{"compound": "γ-Ni2SiO4", "system": "under biaxial strain of -2.4% in the (111) plane", "method": "rigid-ion Morse (force field)", "E_strained − E_unstrained [meV per atom]": 14.52, "⟨σ_∥⟩ (tension positive) [GPa]": -10.67}
{"compound": "ZrHf2CN2", "space_group": "I4/mmm", "system": "under biaxial strain of -2.4% in the (001) plane", "method": "DFT-PBE", "lattice parameter a [Å]": 3.167, "lattice constant c [Å]": 14.01, "crystallographic density D_x [g/cc]": 11.54, "avg. NN distance r_NN [Å]": 2.242, "shortest C–neighbor distance in the first coordination shell [Å]": 2.239, "maximum distance from C to its first-shell neighbors [Å]": 2.276}
{"compound": "AlGa3As3Sb", "space_group": "Amm2", "method": "DFT-PBEsol", "mean atomic volume [Å³ per atom]": 24.2}
{"compound": "ytterbium manganese oxide (YbMnO2)", "space_group": "R-3m", "method": "DFT-PBE", "remark": "not the ground state; 4f moments left out", "net magnetic moment μ [μB/atom]": 1.25}
{"compound": "rocksalt TiC", "space_group": "Fm-3m", "method": "optB86b-vdW", "remark": "without LO-TO splitting", "top zone-centre optical mode [cm^-1]": 526}
{"compound": "tetragonal InTlSe2", "method": "DFT-PBEsol", "ΔH_f [eV atom⁻¹]": -0.49}
{"compound": "SiO2", "space_group": "Pna21", "system": "under biaxial strain of +1.5% in the (001) plane", "method": "PBE+D3(BJ)", "calculated energy band gap [eV]": 5.52, "experiment": "SiO2 (P3221): optical gap = 8.5 eV (the onset of absorption, not the exciton's peak, at 80 K, by optical absorption, on a single crystal)"}
{"compound": "YInN2", "space_group": "P4/mmm", "system": "-2% biaxial strain in the (001) plane", "method": "PET-OMat-S (machine-learned potential)", "E_strained − E_unstrained [meV per atom]": 11.05, "⟨σ_∥⟩ (tension positive) [GPa]": -6.660}
{"compound": "ordered GaAs0.75P0.25", "space_group": "P-43m", "method": "DFT-PBEsol", "remark": "doubtful: the pseudopotential, basis or grid may have caused an error; without LO-TO splitting", "top zone-centre optical mode [cm^-1]": 351}
{"compound": "strontium cadmium fluoride (SrCdF4)", "space_group": "P4/mmm", "method": "PET-MAD-S 1.6 (machine-learned potential)", "bulk modulus B_0 [GPa]": 90}
{"compound": "hafnium tin oxide (HfSn3O8)", "space_group": "Cmmm", "method": "DFT-PBEsol", "calculated direct gap E_g,dir [eV]": 1.070}
{"compound": "iron nickel germanide (FeNiGe2)", "space_group": "Pmc21", "system": "-2.25% biaxial (001) strain at constant perpendicular cell length", "method": "DFT-PBE", "electronic density of states near the Fermi level (within about 0.2 eV) [states/eV per atom]": 0.713, "near-E_F spin polarization [%]": -48.13, "largest on-site spin moment [μ_B]": 0.975, "E_strained − E_unstrained [meV per atom]": 12.79, "⟨σ_∥⟩ (tension positive) [GPa]": -7.077}
{"compound": "CeLaFe2Ge2", "space_group": "P4mm", "method": "DFT-PBEsol", "crystallographic density D_x [g/cc]": 7.770, "avg. NN distance r_NN [Å]": 2.567, "lattice parameter a [Å]": 4.110, "lattice constant c [Å]": 6.782, "average nearest-neighbor distance at the 4-coordinate Ge site [Å]": 2.403}
{"compound": "ordered Cd0.5Zn0.5O", "space_group": "P3m1", "system": "under biaxial strain of +1% in the (0001) plane", "method": "PET-OMat-S (machine-learned potential)", "frequency of the lowest Γ-point optical mode (negative values denote imaginary frequencies) [cm^-1]": 73.46}
{"compound": "Pt3NiSi4", "space_group": "Pm", "system": "-1.5% biaxial strain in the (001) plane, other dimensions held", "method": "DFT-PBE", "avg. NN distance r_NN [Å]": 2.375, "shortest Ni–neighbor distance in the first coordination shell [Å]": 2.347, "maximum distance from Ni to its first-shell neighbors [Å]": 2.850}
{"compound": "lanthanum copper sulfide (LaCuS2)", "space_group": "P21/c", "system": "+2% uniaxial strain parallel to [010]", "method": "DFT-PBEsol", "lattice parameter a [Å]": 6.441, "cell length b [Å]": 7.380, "lattice constant c [Å]": 6.803, "crystallographic density D_x [g/cc]": 5.526, "avg. NN distance r_NN [Å]": 2.448, "shortest La–neighbor distance in the first coordination shell [Å]": 2.849, "experiment": "LaCuS2 (P21/c): a = 6.619, b = 7.31, c = 6.926 Å (diffraction, on the paper's own axes); unstrained LaCuS2 (monoclinic, P21/c): density = 5.29 g/cm³ (single crystal, directly measured density)"}
{"compound": "Ba2H3NO6", "space_group": "P-62m", "method": "DFT-PBEsol", "remark": "without LO-TO splitting", "top zone-centre optical mode [cm^-1]": 3667}
{"compound": "manganese cobalt vanadium oxide (MnCoVO4)", "space_group": "C2/m", "method": "PBE+U", "calculated k-mesh bandgap (can be wider than the actual bandgap, values under 0.1 eV given as 0) [eV]": 1.59}
{"compound": "manganese palladium telluride (MnPdTe2)", "space_group": "P-3m1", "system": "-1% uniaxial strain parallel to [0001]", "method": "SevenNet-0 (machine-learned potential)", "E_strained − E_unstrained [meV per atom]": 0.386, "uniaxial stress (tension positive) [GPa]": -0.538}
{"compound": "Zn2As2O7", "space_group": "C2/m", "system": "3 GPa", "method": "GLLB-SC", "effective mass of electrons [m_e]": 0.32}
{"compound": "aluminum selenide (Al2Se3)", "space_group": "P-3m1", "system": "+1.6% uniaxial strain parallel to [1-100]", "method": "PBE+D3(BJ)", "remark": "doubtful: the gap is so narrow that the bands may be inverted", "harmonic mean of the directional hole effective masses [m_e]": 0.378}
{"compound": "demicheleite-(Br) (BiSBr)", "system": "under biaxial strain of -1.5% in the (100) plane", "method": "PBE+D3", "harmonic mean of the directional hole effective masses [m_e]": 1.012, "E_strained − E_unstrained [meV per atom]": 2.484, "⟨σ_∥⟩ (tension positive) [GPa]": -1.014}
{"compound": "beta-AlCo", "method": "DFT-PBE", "mean Fermi speed [10⁵ m/s]": 3.081, "G_Hill [GPa]": 109.7, "Young's modulus E in the Hill approximation [GPa]": 273.5, "elastic tensor component C11 [GPa]": 280.4, "elastic tensor component C12 [GPa]": 129.6, "elastic tensor component C44 [GPa]": 141.0, "experiment": "Young's modulus = 294 GPa (B2)"}
{"compound": "Ge3TiO8", "space_group": "Immm", "method": "GLLB-SC", "calculated energy band gap [eV]": 3.86}
{"compound": "Nb3TaSi3Ge", "space_group": "Pm", "method": "DFT-r2SCAN", "electronic density of states near the Fermi level (within about 0.2 eV) [states/eV per atom]": 0.359}
{"compound": "α-Zr", "system": "under biaxial strain of +1% in the (10-10) plane", "method": "MACE-MPA-0 (machine-learned potential)", "E_strained − E_unstrained [meV per atom]": 2.116, "⟨σ_∥⟩ (tension positive) [GPa]": 1.441}
{"compound": "ZnSnSSe", "system": "freestanding sheet, uniaxial strain ε_yy = +2%, y in-plane and ⊥ shortest lattice vector", "method": "LAK", "remark": "doubtful", "electron affinity [eV]": 4.37}
{"compound": "InAl2P3", "space_group": "I-4m2", "method": "PET-OMAD-S (machine-learned potential)", "elastic tensor component C44 [GPa]": 46.64, "Voigt-Reuss-Hill Poisson ratio ν_VRH": 0.296, "theoretical Vickers hardness (H_v, empirical model) [GPa]": 5.457, "isotropic aggregate V_P [km/s]": 6.152, "aggregate shear-wave velocity V_S [km/s]": 3.311, "Debye temperature from elastic constants [K]": 393.0}
{"compound": "CuRhAl intermetallic", "space_group": "Pmmm", "method": "DFT-PBEsol", "bulk modulus B_0 [GPa]": 139}
{"compound": "ordered Sn0.5Ge0.5", "space_group": "F-43m", "method": "DFT (LDA)", "electronic density of states near the Fermi level (within about 0.2 eV) [states/eV per atom]": 0.055}
{"compound": "AgCo intermetallic", "space_group": "P-6m2", "method": "DFT-PBE", "electronic density of states near the Fermi level (within about 0.2 eV) [states/eV per atom]": 1.033, "mean Fermi speed [10⁵ m/s]": 3.297, "near-E_F spin polarization [%]": -70.58, "largest on-site spin moment [μ_B]": 1.772}
{"compound": "Fe2CaSi4O12", "space_group": "C2", "method": "PBE+U", "lattice parameter a [Å]": 9.774, "cell length b [Å]": 8.930, "lattice constant c [Å]": 5.346, "cell angle beta (conventional cell) [degrees]": 107.4}